How well do first-principles methods describe ε-Fe2N?

### Lattice constant a
| source | value | notes |
|---|---|---|
| r²SCAN | 4.951 Å | calculated |
| expt. | 4.787 Å | diffraction |

### Volume
| source | value | notes |
|---|---|---|
| r²SCAN | 10.09 Å³/atom | calculated |
| expt. | 9.75 Å³/atom | diffraction |

### Lattice constant c
| source | value | notes |
|---|---|---|
| r²SCAN | 4.432 Å | calculated |
| expt. | 4.42 Å | diffraction |